{"compound": "RbZn4As3", "space_group": "P4/mmm", "system": "neutral As vacancy (8-fold site), 32-atom cell, from the pure elements", "method": "GGA-PBEsol", "formation energy E_f [eV]": 1.5}
{"compound": "Sc2ZrAl5", "space_group": "I4/mmm", "system": "(100) surface, 4.1 Å film", "method": "GGA-PBEsol", "surface energy σ [J m⁻²]": 1.6}
{"compound": "Ca4SnP", "space_group": "#123", "system": "(101) slab, 8.2 Å film", "method": "HSE", "remark": "doubtful: it includes the strain energy of another functional's geometry", "surface energy σ [J m⁻²]": 0.5}
{"compound": "GdMn2Si2", "space_group": "I4/mmm", "method": "GGA-PBEsol", "lattice constant a [Å]": 3.858, "c [Å]": 10.26, "crystal density [g/cm³]": 7.030, "average distance from each atom to its closest neighbor [Å]": 2.470, "average bond length from Gd to its 16 closest atoms [Å]": 3.104, "observed": "a = 3.948, c = 10.468 Å (powder X-ray diffraction)"}
{"compound": "La2ZrTiO7", "space_group": "#74", "system": "neutral antisite La on the Zr sublattice (La_Zr), 44-atom cell", "method": "r²SCAN", "mean outward relaxation of the nearest neighbours around the defect [Å]": 0.227, "maximum displacement of a host atom from its unrelaxed position [Å]": 0.274}
{"compound": "anti-ThCr2Si2-type La2BiO2", "system": "Cl atom occupying an O lattice site (Cl_O), 1 in 10", "method": "MS1", "remark": "doubtful: the average over energy may be far from the value at the Fermi level itself, and can even change the other way", "density of states N(E) averaged over approximately EF ± 0.4 eV [states/eV per atom]": 0.149}
{"compound": "Au6GeBi2", "space_group": "#164", "system": "(0001) slab, 11.6 Å film", "method": "GGA-PBEsol", "density of states N(E) averaged over approximately EF ± 0.2 eV [states/eV per atom]": 0.390}
{"compound": "Ni4Zn", "system": "(110) film, about 12 Å thick ({210} on the underlying cubic axes), with Pt for the outermost Ni", "method": "BEEF-vdW", "work function Φ [eV]": 5.2}
{"compound": "Ba2CrO3F", "space_group": "#129", "system": "(100) slab, 5.9 Å film", "method": "HSE", "net spin moment [μB/atom]": 0.4}
{"compound": "La2Pd6Al", "space_group": "P-3m1", "system": "(10-10) surface, 14.9 Å film", "method": "GGA-PBEsol", "surface energy σ [J m⁻²]": 1.4}
{"compound": "ScSb", "space_group": "#194", "system": "neutral Sb-site vacancy (V_Sb) (site 1 of 2), 32-atom cell, Sb-rich", "method": "r²SCAN", "formation energy E_f [eV]": 3.5}
{"compound": "PtGeS", "space_group": "#29", "system": "(110) slab, 8.3 Å film", "method": "rMS-RPBEl", "remark": "doubtful: it includes the strain energy of another functional's geometry", "surface energy σ [J m⁻²]": 1.3}
{"compound": "TiTaNb", "space_group": "#107", "system": "(100) slab, 6.5 Å film", "method": "r²SCAN", "remark": "doubtful: the cells may differ in a second way, such as a distortion that only some of them made, so their differences needn't come from the stated change", "work function Φ [eV]": 3.7}
{"compound": "YAgSeTe", "space_group": "#35", "method": "HSE", "calculated largest Eg near the Fermi energy [eV]": 1.381, "calculated E_gap (HOMO-LUMO) [eV]": 1.381}
{"compound": "YCd3", "space_group": "#71", "method": "DFT-LDA", "calculated band gap [eV]": 0.0}
{"compound": "IrAl6Si2", "space_group": "#189", "system": "(10-10) slab, 17.3 Å film", "method": "r²SCAN", "density of states N(E) averaged over approximately EF ± 0.2 eV [states/eV per atom]": 0.195}